At the hybrid DFT (HSE06) level, CuF₅Fr₂ [P4/mmm, no. 123] shows a total magnetic moment per atom of 0.25 μB/atom. According to PBEsol+SOC, CoPt3 [Pm-3m] (+2% biaxial strain in the (110) plane, other dimensions held) has a total magnetic moment per atom of 0.70 μB/atom. Experiment gives unstrained Co0.25Pt0.75 (Pm-3m) a saturation moment per atom of 0.7 μB. At the HSEsol level, CoCs₂O₆Rb [Fm3̄m, no. 225] shows a total magnetic moment per atom of 0.60 μB/atom. According to DFT (r2SCAN), IrMn₃ [Pm3̄m, no. 221] has a total magnetic moment per atom of 3.15 μB/atom. At the DFT-PBEsol level, Au₂MnPt₉ [P4/mmm, no. 123] shows a total magnetic moment per atom of 0.38 μB/atom. According to mBEEF, Co₇Mo₃NbW₂ [R3m, no. 160] (-3.6% biaxial strain in the (0001) plane) has a total magnetic moment per atom of 0.76 μB/atom. According to HSEsol, RuNi2Pt2Pd [P4/mmm] has a total magnetic moment per atom of 0.54 μB/atom. At the DFT-PBEsol level, FeAu5 [C2/m] shows a total magnetic moment per atom of 0.51 μB/atom. According to DFT-PBEsol, CsK2Cr3Te6 [C2/m] (spins alternating (001) planes) has a total magnetic moment per atom of 0.00 μB/atom. At the DFT (r2SCAN) level, nickelous oxide [R3̄m, no. 166] shows a total magnetic moment per atom of 0.00 μB/atom. According to hybrid DFT (HSE06), Np₂Rh₂Sn [P4/mbm, no. 127] has a total magnetic moment per atom of 1.49 μB/atom. At the DFT-PBEsol level, FeZn₁₂ [Im3̄, no. 204] shows a total magnetic moment per atom of 0.13 μB/atom. According to mBEEF, Ni₂NpSi₂ [I4/mmm, no. 139] (+0.75% biaxial strain in the (110) plane) has a total magnetic moment per atom of 0.02 μB/atom. According to hybrid DFT (HSE06), CoPt7 [Fm-3m] (+2% biaxial strain in the (001) plane) (remark: doubtful) has a total magnetic moment per atom of 0.61 μB/atom. According to hybrid DFT (HSE06), Cd₂In₃MnS₈ [R3̄m, no. 166] has a total magnetic moment per atom of 0.29 μB/atom. At the r2SCAN+rVV10 level, BMnZn [Cmmm, no. 65] shows a total magnetic moment per atom of 0.42 μB/atom. According to DFT-PBEsol, Co₂Fe₅ [C2/m, no. 12] has a total magnetic moment per atom of 2.27 μB/atom. According to LAK, Cr₃Fe₂Se₈ [R3m, no. 160] has a total magnetic moment per atom of 0.62 μB/atom. According to DFT-PBEsol, Ba₃MnO₆Sb₂ [P3̄m1, no. 164] has a total magnetic moment per atom of 0.36 μB/atom. At the DFT-PBEsol level, Fe₃Sn₂ [R3̄m, no. 166] (-3% biaxial strain in the (0001) plane) shows a total magnetic moment per atom of 1.17 μB/atom. Experiment gives unstrained Fe3Sn2 (R-3m) a net moment of 1.18 μB/atom (roughly, at 5 K). According to DFT (r2SCAN), Ba₅Ni₂O₁₀V [I4/mmm, no. 139] has a total magnetic moment per atom of 0.23 μB/atom. According to DFT-PBEsol, caesium hexafluoroiridate(IV) [Fm3̄m, no. 225] (+2% biaxial strain in the (111) plane) has a total magnetic moment per atom of 0.11 μB/atom. According to hybrid DFT (HSE06), Fe₈MnNi₃ [Pmmm, no. 47] has a total magnetic moment per atom of 2.61 μB/atom. At the vdW-DF-cx level, AlFeSn [I4mm, no. 107] shows a total magnetic moment per atom of 0.33 μB/atom. According to MS1, GdInS₂ [R3̄m, no. 166] has a total magnetic moment per atom of 1.75 μB/atom. At the PBEsol+SOC level, GeIrMnMo [F4̄3m, no. 216] (remark: doubtful) shows a total magnetic moment per atom of 0.53 μB/atom. According to hybrid DFT (HSE06), Eu₃SnTe₅Zn [R3m, no. 160] (+1.5% biaxial strain in the (0001) plane) has a total magnetic moment per atom of 2.10 μB/atom. According to DFT-PBEsol, CoNi₂O₄ [Fd3̄m, no. 227] (on the lattice of CoFe2O4) (remark: doubtful) has a total magnetic moment per atom of 0.14 μB/atom. According to DFT (r2SCAN), tricobalt phosphide [I4̄, no. 82] has a total magnetic moment per atom of 0.94 μB/atom. According to rev-vdW-DF2+SOC, CrCo5 [Cmmm] (remark: doubtful) has a total magnetic moment per atom of 0.56 μB/atom. According to HISS, CoFe₂NiTi [P4mm, no. 99] (on the lattice of MnFe2CoNi) has a total magnetic moment per atom of 1.80 μB/atom. According to DFT (r2SCAN), D03 GaMn₃ [Fm3̄m, no. 225] (at 4 GPa) has a total magnetic moment per atom of 1.60 μB/atom. In experiments on GaMn3 (cubic D0_3, Fm-3m), the saturation moment per atom is 0.133 μB (film, 300 K, on V-buffered MgO, possible atomic disorder).